Calculated properties

Compound  Symmetry  System  Theory  Result  measured
ScPt6Zn  P4/mmm  -  r2SCAN  elastic stiffness c33 315.4 GPa; elastic stiffness c44 114.8 GPa; VRH Poisson's ratio 0.321; v<sub>L</sub> (polycrystal) 4.471 km/s; transverse sound velocity v<sub>t</sub> of the polycrystalline aggregate 2.294 km/s; Debye temperature from elastic constants 308.5 K  -
Ni<sub>7</sub>AuSn<sub>8</sub>  P-3m1, trigonal  -  HSE06  elastic stiffness c33 198.0 GPa; elastic stiffness c44 73.27 GPa; VRH Poisson's ratio 0.327; v<sub>L</sub> (polycrystal) 4.467 km/s; transverse sound velocity v<sub>t</sub> of the polycrystalline aggregate 2.265 km/s; Debye temperature from elastic constants 290.7 K  -
ScTi<sub>2</sub>B<sub>6</sub>  P6/mmm, hexagonal  at the lattice parameters of ScV<sub>2</sub>B<sub>6</sub>  HSE06  elastic stiffness c33 576.4 GPa; elastic stiffness c44 320.6 GPa; VRH Poisson's ratio 0.131; v<sub>L</sub> (polycrystal) 12.65 km/s; transverse sound velocity v<sub>t</sub> of the polycrystalline aggregate 8.242 km/s; Debye temperature from elastic constants 1330 K  -
Sr<sub>2</sub>ScIn<sub>3</sub>O<sub>8</sub>  R-3m, rhombohedral  -  PBEsol  elastic stiffness c33 188.7 GPa; elastic stiffness c44 27.34 GPa; VRH Poisson's ratio 0.387; v<sub>L</sub> (polycrystal) 5.507 km/s; transverse sound velocity v<sub>t</sub> of the polycrystalline aggregate 2.366 km/s; Debye temperature from elastic constants 324.1 K  -
carbon dioxide  P4<sub>2</sub>/mnm, tetragonal  -  optB86b-vdW  elastic stiffness c33 14.42 GPa; elastic stiffness c44 8.55 GPa; VRH Poisson's ratio 0.315  CO2 (Pa-3): Poisson's ratio = 0.26 (80 K)
CsRb3Gd4S8  R-3m  -  HSE06  elastic stiffness c33 77.57 GPa; elastic stiffness c44 23.78 GPa; highest spin magnetic moment among all atomic sites 7.019 μ_B; VRH Poisson's ratio 0.246; v<sub>L</sub> (polycrystal) 4.116 km/s; transverse sound velocity v<sub>t</sub> of the polycrystalline aggregate 2.389 km/s  -
CuTi<sub>4</sub>Al<sub>5</sub>  P4/mmm, tetragonal  -  r2SCAN  elastic stiffness c33 173.1 GPa; elastic stiffness c44 123.3 GPa; VRH Poisson's ratio 0.240; v<sub>L</sub> (polycrystal) 7.351 km/s; transverse sound velocity v<sub>t</sub> of the polycrystalline aggregate 4.300 km/s; Debye temperature from elastic constants 570.3 K  -
La2Rh4GaAl3  P-4m2  -  r2SCAN  elastic stiffness c33 170.6 GPa; elastic stiffness c44 27.75 GPa; VRH Poisson's ratio 0.371; v<sub>L</sub> (polycrystal) 4.734 km/s; transverse sound velocity v<sub>t</sub> of the polycrystalline aggregate 2.145 km/s; Debye temperature from elastic constants 270.5 K  -
Cs<sub>2</sub>AgCoCl<sub>6</sub>  P-3m1, trigonal  -  r2SCAN  elastic stiffness c33 29.50 GPa; elastic stiffness c44 1.85 GPa; VRH Poisson's ratio 0.281  -
Nb<sub>3</sub>RuMo<sub>4</sub>  P4/mmm, tetragonal  -  r2SCAN  elastic stiffness c33 374.9 GPa; elastic stiffness c44 65.58 GPa; VRH Poisson's ratio 0.358; v<sub>L</sub> (polycrystal) 5.876 km/s; transverse sound velocity v<sub>t</sub> of the polycrystalline aggregate 2.761 km/s; Debye temperature from elastic constants 365.4 K  -
Zr<sub>6</sub>MnSn<sub>2</sub>  P-62m, hexagonal  -  PBEsol  elastic stiffness c33 135.6 GPa; elastic stiffness c44 59.85 GPa; VRH Poisson's ratio 0.334; v<sub>L</sub> (polycrystal) 4.799 km/s; transverse sound velocity v<sub>t</sub> of the polycrystalline aggregate 2.398 km/s; Debye temperature from elastic constants 291.4 K  -
Lu<sub>2</sub>ScInN  P4/mmm, tetragonal  at the lattice parameters of Y<sub>2</sub>ScInN  PBEsol  elastic stiffness c33 182.5 GPa; elastic stiffness c44 72.34 GPa; VRH Poisson's ratio 0.176; v<sub>L</sub> (polycrystal) 4.468 km/s; transverse sound velocity v<sub>t</sub> of the polycrystalline aggregate 2.802 km/s; Debye temperature from elastic constants 337.5 K  -
SrPbMgH<sub>6</sub>  P3m1, trigonal  -  HSE06  elastic stiffness c33 68.15 GPa; elastic stiffness c44 21.72 GPa; VRH Poisson's ratio 0.202; v<sub>L</sub> (polycrystal) 3.643 km/s; transverse sound velocity v<sub>t</sub> of the polycrystalline aggregate 2.227 km/s; Debye temperature from elastic constants 316.2 K  -
SnZnS<sub>2</sub>  P3m1, trigonal  -  r²SCAN+D3(BJ)  elastic stiffness c33 39.37 GPa; elastic stiffness c44 13.17 GPa; VRH Poisson's ratio 0.247  -
1T-platinum disulfide  P-3m1, trigonal  -  rev-vdW-DF2  elastic stiffness c33 27.76 GPa; elastic stiffness c44 36.40 GPa; VRH Poisson's ratio 0.197  -
Y<sub>3</sub>RuZn<sub>3</sub>Ge<sub>2</sub>  P-62m, hexagonal  -  PBEsol  elastic stiffness c33 149.4 GPa; elastic stiffness c44 74.30 GPa; VRH Poisson's ratio 0.269; v<sub>L</sub> (polycrystal) 4.838 km/s; transverse sound velocity v<sub>t</sub> of the polycrystalline aggregate 2.721 km/s; Debye temperature from elastic constants 338.8 K  -